We ran LDA on monoclinic CuSF (C2/m) and found that its average DOS within approximately ±0.4 eV of the Fermi level is 0.452 states/eV per atom. When rhombohedral MgNb₂C (R3̄m) is calculated with OFR2, the average DOS within approximately ±0.4 eV of the Fermi level is 0.576 states/eV per atom. When TiNbMoCu (Pmmm) (1 + 1 superlattice) is calculated with r2SCAN, the average DOS within approximately ±0.4 eV of the Fermi level is 0.837 states/eV per atom. When cubic Y₃ZnN (Pm3̄m) is calculated with r2SCAN, the average DOS within approximately ±0.4 eV of the Fermi level is 0.722 states/eV per atom. We ran HSE06 on rhombohedral CuGeAsTe (R3m) and found that its average DOS within approximately ±0.4 eV of the Fermi level is 0.190 states/eV per atom. We ran HSE06 on cubic Ca₄Mg₃Cd (Im3̄m) and found that its average DOS within approximately ±0.4 eV of the Fermi level is 0.676 states/eV per atom. When tetragonal Sr₂Zn₂In₄SnPb (P4mm) (1/1 SL) is calculated with r2SCAN (remark: doubtful: the k-mesh, or the interpolation on it, may be too coarse), the average DOS within approximately ±0.4 eV of the Fermi level is 0.274 states/eV per atom. When Pd2AuSn (Fm-3m) is calculated with vdW-DF3-opt2, the average DOS within approximately ±0.4 eV of the Fermi level is 0.430 states/eV per atom. We ran v2-sregTM on tetragonal Sc₄Hf₂TlIn (P4/mmm) (3/3 SL) and found that its average DOS within approximately ±0.4 eV of the Fermi level is 1.003 states/eV per atom. We ran HSE06 on hexagonal CoPd₃ (P6₃/mmc) and found that its average DOS within approximately ±0.4 eV of the Fermi level is 0.689 states/eV per atom, its near-EF spin polarization is -70.71 % and its maximum atom-resolved spin moment is 2.472 μB. Measurements on CoPd3 (alloy, Fm-3m) find an ordered moment of 2 μB (for Co, neutron diffuse scattering). When Ti3Ge (Pm-3n) is calculated with SCAN+rVV10, the average DOS within approximately ±0.4 eV of the Fermi level is 1.329 states/eV per atom. When tetragonal Co₂Ag (I4/mmm) is calculated with PBEsol, the average DOS within approximately ±0.4 eV of the Fermi level is 0.900 states/eV per atom, the near-EF spin polarization is -62.49 %, the maximum atom-resolved spin moment is 1.617 μB, the magnetocrystalline anisotropy per atom (positive favours an easy axis over an easy plane) is -0.051 meV atom⁻¹, the MCA energy density (+ easy axis, − easy plane) is -0.651 MJ/m³ and the local orbital moment on the most magnetic species is 0.069 μB. When tetragonal LaCoBi₂ (P4/nmm) is calculated with r2SCAN, the average DOS within approximately ±0.4 eV of the Fermi level is 0.531 states/eV per atom, the near-EF spin polarization is -29.76 % and the maximum atom-resolved spin moment is 1.425 μB. When rhombohedral Ti₃Ag₃Pt₂ (R3̄m) (1/1 SL) is calculated with PBEsol, the average DOS within approximately ±0.4 eV of the Fermi level is 1.068 states/eV per atom. We ran WC on hexagonal CrCoSi (P6₃/mmc) and found that its average DOS within approximately ±0.4 eV of the Fermi level is 1.127 states/eV per atom, its near-EF spin polarization is 23.60 % and its maximum atom-resolved spin moment is 1.205 μB. We ran HSE06 on tetragonal Li₂Cd₂Ag (P4/m) (1/1 SL) and found that its average DOS within approximately ±0.4 eV of the Fermi level is 0.275 states/eV per atom. When Ca2Ni3CuSiGe (P3m1) (1 + 1 superlattice) is calculated with PBEsol, the average DOS within approximately ±0.4 eV of the Fermi level is 0.507 states/eV per atom, the modulus of rigidity (Hill average) is 43.90 GPa, the aggregate Young's modulus Y (VRH) is 111.6 GPa, the elastic constant C11 is 216.6 GPa, the elastic constant C12 is 74.62 GPa and the elastic constant C13 is 24.05 GPa. When tetragonal NiPdB (P4/mbm) (1/1 SL) is calculated with LDA, the average DOS within approximately ±0.4 eV of the Fermi level is 0.575 states/eV per atom. We ran OFR2 on tetragonal MgZnSi (P4₂/mmc) (1/1 SL) and found that its average DOS within approximately ±0.4 eV of the Fermi level is 0.183 states/eV per atom. When orthorhombic LaDyCo₄B₂C₂ (Amm2) (1/1 SL) is calculated with HSE06 (remark: not the ground state), the average DOS within approximately ±0.4 eV of the Fermi level is 0.264 states/eV per atom, the near-EF spin polarization is 8.46 % and the maximum atom-resolved spin moment is 5.066 μB. We ran r2SCAN on tetragonal La₂Ir₃NiP₄ (P4̄m2) and found that its average DOS within approximately ±0.4 eV of the Fermi level is 0.535 states/eV per atom. When Ti4SnSb (P-3m1) (2 + 2 superlattice) is calculated with r2SCAN, the average DOS within approximately ±0.4 eV of the Fermi level is 0.966 states/eV per atom. We ran optPBE-vdW on orthorhombic HfZrIr₃Ni₃ (Pmmm) (2/2 SL) and found that its average DOS within approximately ±0.4 eV of the Fermi level is 0.807 states/eV per atom. We ran PBEsol on orthorhombic Ta₅Nb₅Mn₂ (Pmma) (2/2 SL) and found that its average DOS within approximately ±0.4 eV of the Fermi level is 0.997 states/eV per atom.